DFT results

Compound & Symmetry & System & Theory & Remark & Result & experiment \\
\hline
hexagonal lithium gold carbide LiAuC$_{2}$(11-20) slab & No. 187 & t$_{film}$ = 16.9 Å & HISS+SOC & - & calculated energy band gap 2.13 eV & - \\
rhombohedral strontium lanthanum ruthenium oxide SrLa$_{2}$RuO$_{6}$ & No. 148 & neutral vacant La site ($\mathrm{Va_{La}}$), 30-site supercell, all Δμ = 0 relative to the elemental phases & TPSS & doubtful: it includes the strain energy of another functional's geometry & defect formation energy 6.87 eV & - \\
Mg2Sc3Ag & P4/mmm & - & GGA-PBEsol & - & calculated energy band gap 0.00 eV & - \\
rhombohedral intermetallic Ti$_{3}$WRu$_{4}$(11-20) slab & No. 166 & t$_{film}$ = 4.3 Å & r²SCAN & - & surface energy per unit area 2.38 J/m2 & - \\
cubic ordered InSb$_{0.75}$P$_{0.25}$ & No. 215 & - & WC & doubtful: it includes the strain energy of another functional's geometry & formation energy per atom -0.08 eV atom⁻¹ & - \\
monoclinic ordered MoSe$_{0.5}$Te$_{1.5}$ & No. 12 & nanosheet, 1L & r²SCAN+rVV10 & doubtful & conduction band minimum below the vacuum level 3.77 eV & - \\
hexagonal intermetallic Zr$_{3}$Ir$_{2}$RhGa$_{3}$(10-10) slab & No. 189 & t$_{film}$ = 12.4 Å & HISS & - & workfunction 4.22 eV & - \\
cubic intermetallic MnRh$_{2}$Ga(110) slab & No. 225 & t$_{film}$ = 10.6 Å & HISS & - & calculated energy band gap 0.00 eV & - \\
AlVO4 & F-43m & Ru substituting for V, 1 in 4 & DD-RSH-CAM & - & calculated energy of the lowest unoccupied state relative to the highest occupied state 5.522 eV; net magnetic moment of the simulation cell (spin only) 1 Bohr magnetons; maximum spin magnetic moment on a single atom 0.588 Bohr magnetons & - \\
triclinic Al2 Cs2 O9 P2 & No. 2 & neutral vacant P site ($\mathrm{Va_{P}}$), supercell of 45 atoms & MS2 & - & net magnetic moment of the simulation cell (spin only) 1 Bohr magnetons; maximum spin magnetic moment on a single atom 0.577 Bohr magnetons & - \\
rhombohedral P3 Se1 Te4 Y8 & No. 166 & Y-site Zr ($\mathrm{Zr_{Y}}$) (next to 3 P and 3 Te), 1 out of 16 & optB88-vdW & doubtful: it includes the strain energy of another functional's geometry & substitution energy 1.18 eV & - \\
Heusler TiPd$_{2}$Al(110) slab & No. 225 & t$_{film}$ = 10.9 Å & HSE & - & density of states within about 0.2 eV of the Fermi energy 0.501 states/eV per atom & - \\
tetragonal praseodymium oxytelluride & No. 139 & - & HSE & doubtful & calculated energy band gap 2.64 eV & optical gap = 2.6 eV (roughly, at an unstated temperature, from a diffuse-reflectance Tauc plot, on a powder) \\
alpha-uranium trioxide & No. 164 & - & HSE & - & calculated minimum direct energy gap 3.412 eV & UO3 (P21): band gap = 2.17 eV (experimental value quoted from Idriss) \\
cesium lithium iron chloride Cs$_{2}$LiFeCl$_{6}$ & - & film, in (110) orientation,, around 14 angstroms thick, outermost chlorine swapped out for iodine & GGA-PBEsol & - & magnetic moment 0.47 Bohr magnetons per atom & - \\
La3AgO6 & P2/m & Se substituting for O (next to 4 La), 8.33% Se & PBEsol+D3(BJ) & - & calculated widest band gap in the vicinity of the Fermi level 1.928 eV; calculated energy of the lowest unoccupied state relative to the highest occupied state 0.117 eV & - \\
CdCoOS & P4/nmm & - & HSE & - & density of states within about 0.2 eV of the Fermi energy 0.114 states/eV per atom; spin polarisation near the Fermi level 44.33 %; maximum spin magnetic moment on a single atom 2.472 Bohr magnetons & - \\
tetragonal intermetallic BaZn$_{2}$InSn(100) slab & No. 129 & t$_{film}$ = 4.6 Å & r²SCAN & - & mean nearest-neighbour (NN) spacing 2.865 Å; distance between the top and bottom atomic planes of the slab 2.540 Å; shortest interatomic distance d$_{min}$ 2.703 Å & - \\
Sc2InS & - & (11-20) film, about 9 Å thick (on the ordered crystal's own axes), with Te for the outermost S & GGA-PBEsol & - & mean nearest-neighbour (NN) spacing 2.621 Å; geometric thickness (center to center of the outermost atoms) 8.462 Å; separation between a replacement atom and the closest atom in the rest of the thin film 2.803 Å & - \\
monoclinic intermetallic Sr$_{5}$Ga$_{2}$ & No. 15 & - & r²SCAN+D3(BJ) & - & volume 39.7 Å^3/atom & - \\
tetragonal intermetallic Mg$_{4}$NiCu & No. 124 & Mg-site Li ($\mathrm{Li_{Mg}}$), dopant: Li, 12.5% & r²SCAN+rVV10 & - & density of states within about 0.4 eV of the Fermi energy 0.377 states/eV per atom & - \\
trigonal Ge1 O6 Si1 Sn1 & No. 149 & - & r²SCAN-L & doubtful: it includes the strain energy of another functional's geometry & formation energy per atom -2.07 eV atom⁻¹ & - \\
VHfTaC3 & I4mm & (100) surface, 9.4 Å film & r²SCAN & - & density of states within about 0.2 eV of the Fermi energy 0.346 states/eV per atom & - \\
trigonal intermetallic Co$_{2}$NiCu & No. 156 & - & EAM (force field) & - & G$_{VRH}$ 66.43 GPa; isotropic Young's modulus in the Voigt–Reuss–Hill (VRH) scheme 174.6 GPa; elastic constant C$_{11}$ 260.7 GPa; elastic constant C$_{12}$ 133.3 GPa; elastic constant C$_{13}$ 84.48 GPa; elastic constant C$_{33}$ 284.1 GPa & - \\